DFT results

SiGe in #194 was studied in DFT (PBEsol) (remark: doubtful), where its density of states within about 0.2 eV of the Fermi energy equals 0.340 states/eV per atom.
TiGe3O8 in #12 (+2% biaxial strain in the (010) plane, other dimensions held) was studied in DFT (PBEsol), where its hole eff. mass (directional harmonic avg.) equals 1.542 mₑ, its strain energy equals 9.847 meV per atom and its mean in-plane stress (negative in compression) equals 8.225 GPa.
Within hybrid DFT (HSE06), Ca3BPO3 in #194 is found to have a computed band-gap energy of 3.4 eV.
A two-dimensional (2D) nanosheet of TaS2 (tantalum disulfide) (+2.4% biaxial strain in its plane) was studied in DFT (PBE) (remark: without LO-TO splitting), where its highest phonon wavenumber at q = 0 (without LO–TO splitting) equals 382 1/cm.
Li18Pb5Si3 in #156 was studied in DFT (PBE), where its V/N equals 18 A^3/atom.
Within DFT (PBEsol), PbSnS2 in #166 is found to have a minimum optical phonon frequency ω_min at the Γ point (imaginary modes negative) of 46.88 1/cm.
Within DFT (PBE), GeSiO4 in #1 (P1 order with 50% unlike pairs) (remark: doubtful: the cells may differ in a second way, such as a distortion that only some of them made, so their differences needn't come from the stated change) is found to have a ΔHf of -2.2 eV per atom.
In experiments on WSi2 (hexagonal, P6222), the band gap is 0.4 eV (film, thermal gap from intrinsic region above 800 K, metastable phase, sheet resistivity vs temperature). C40 tungsten disilicide (+1.6% biaxial strain in the (0001) plane) was studied in HSEsol, where its computed band-gap energy equals 0.4 eV.
AgCrS2 (silver chromium disulfide) in #160 (spins alternating (0001) planes) was studied in DFT (PBEsol), where its magnetic moment equals 0.0 μ_B/atom.
CoAgZn2 in #123 was studied in PET-MAD-S 1.6 (machine-learned potential) (remark: without LO-TO splitting), where its highest phonon wavenumber at q = 0 (without LO–TO splitting) equals 241 1/cm.
Within PET-OMat-S (machine-learned potential), Ta5VC6 in #12 is found to have a V/N of 11 A^3/atom.
Measurements on CdTe (wurtzite, P63mc) find a band gap of 1.53 eV (nanostructure, micro-photoluminescence). wurtzite CdTe in P63mc (-1% biaxial strain in the (11-20) plane) was studied in DFT (PBE), where its computed band-gap energy equals 0.9 eV.
Within PET-MAD-S 1.6 (machine-learned potential), HgZnSeTe in #156 is found to have a V/N of 29 A^3/atom.
Within DFT (PBE), TaCoCu in #63 (+4.5% shear strain between [001] and [010]) is found to have a density of states within about 0.4 eV of the Fermi energy of 1.163 states/eV per atom, a degree of spin polarisation around EF of -1.99 % and a largest on-site spin moment of 0.918 μB.
Within BLYP, Li4Na2HgPb in #123 (+1.6% biaxial strain in the (001) plane) is found to have a density of states within about 0.2 eV of the Fermi energy of 0.431 states/eV per atom, a strain energy of 1.345 meV per atom and a mean in-plane stress (negative in compression) of 0.682 GPa.
Within DFT (PBEsol), SnBi in #119 (remark: doubtful: it includes the strain energy of another functional's geometry) is found to have a ΔHf of 0.0 eV per atom.